- Ta2Co (I4/mcm), -1% biaxial strain in the (110) plane: r²SCAN atomic volume 15.2 Å³ per atom [measured: unstrained Ta2Co (I4/mcm): volume 15.49 Å³/atom (diffraction)]